In the lab, BiKMg (P4/nmm) shows a band gap of 0.02 eV (single crystal, 5.2 K, scanning tunnelling spectroscopy). Within PBEsol, BiKMg (space group P4/nmm, no. 129) is found to have a computed energy gap of 0.46 eV.
NaBiSe2 (space group R-3m) was studied in PBEsol, where its B0 equals 38 GPa.
diamond cubic Sn (under biaxial strain of -1.5% in the (001) plane) was studied in PBE, where its average DOS within approximately ±0.2 eV of the Fermi level equals 0.082 states/eV per atom, its strain energy Es equals 2.717 meV atom⁻¹ and its mean biaxial stress (tension positive) equals -0.825 GPa.
Within PBEsol, HgSe2Zn (space group R3m, no. 160) is found to have a G_Hill of 19.26 GPa, a VRH-averaged elastic modulus E of 51.85 GPa, an elastic tensor component C11 of 83.21 GPa, an elastic tensor component C12 of 40.76 GPa, an elastic tensor component C13 of 39.79 GPa and an elastic tensor component C33 of 100.5 GPa.
Ga3N2P (space group P3m1, no. 156) was studied in PBEsol, where its a equals 3.384 Å, its length of lattice vector c equals 8.474 Å, its density equals 5.298 g cm⁻³ and its mean nearest-neighbour (NN) spacing equals 2.011 Å.
AlPb3 (space group Pm-3m, no. 221) was studied in PET-OMAD-S (machine-learned potential), where its Debye characteristic temperature from elastic data equals 103.0 K.
Ir (under biaxial strain of +1.5% in the (001) plane) was studied in PBEsol, where its basal-plane ρλ equals 3.635 10⁻¹⁶ Ω m², its ρ0λ along c equals 3.865 10⁻¹⁶ Ω m², its strain energy Es equals 12.73 meV atom⁻¹ and its mean biaxial stress (tension positive) equals 9.510 GPa.
In the lab, OZn (wurtzite, P63mc) shows an electron mobility of 200 cm²/(V s) (bulk). rock-salt OZn (space group Fm-3m, no. 225) was studied in PBEsol on HSE06 bands+SOC, where its orientation-averaged electron mobility at room temperature equals 399.9 cm2/V·s.
Experimentally, CdS (F-43m) has a volume of 24.81 Å³/atom (diffraction). zinc-blende CdS (space group F-43m) was studied in MACE-MPA-0 (machine-learned potential), where its average volume per atom equals 26.3 Å³ per atom.
When BP (F-43m) is measured, the smallest direct gap is 4.25 eV (film, photo- and electroreflectance). zinc-blende BP (space group F-43m) (+0.8% uniaxial strain along [001]) was studied in GW (G0W0 from PBE), where its computed smallest valence-to-conduction band gap at the same k-point equals 4.276 eV.
Within PBEsol, ClI3Li4 (space group Pm-3m, no. 221) is found to have a Debye characteristic temperature from elastic data of 230.5 K.
As measured, AsGa (F-43m) at ambient pressure has a thermal conductivity of 0.48 W/(cm K) (rounded guide value). Within PBEsol, AsGa (at 1 GPa) is found to have a Tr(κL)/3 at room temperature of 37.20 W/(m K) and a direction-averaged lattice contribution to the thermal conductivity at room temperature with every element isotopically pure of 38.04 W/(m K).
Within r2SCAN, Mo3Ta (space group Cmmm, no. 65) is found to have an enthalpy of formation of -0.07 eV/atom.
Experimentally, TlCl (Pm-3m) has a volume of 29.68 Å³/atom (diffraction). Within r2SCAN, rock-salt TlCl (space group Fm-3m) is found to have an average volume per atom of 33.2 Å³ per atom.
Al2As2GaP (space group I-4m2, no. 119) was studied in PET-OMAD-S (machine-learned potential), where its elastic tensor component C44 equals 50.03 GPa, its Poisson's ratio (Voigt–Reuss–Hill average) equals 0.273, its Vickers hardness HV from an empirical formula equals 5.745 GPa, its longitudinal wave velocity of the polycrystalline aggregate equals 5.635 km s⁻¹, its transverse wave speed cT in a polycrystalline solid equals 3.151 km s⁻¹ and its Debye characteristic temperature from elastic data equals 372.7 K.
AlCuTiW (space group F-43m, no. 216) was studied in r2SCAN, where its elastic tensor component C44 equals 71.39 GPa, its direction-averaged ωp equals 2.223 eV, its directionally averaged resistivity–mean free path product equals 21.17 10⁻¹⁶ Ω m², its Poisson's ratio (Voigt–Reuss–Hill average) equals 0.355, its longitudinal wave velocity of the polycrystalline aggregate equals 5.041 km s⁻¹ and its transverse wave speed cT in a polycrystalline solid equals 2.392 km s⁻¹.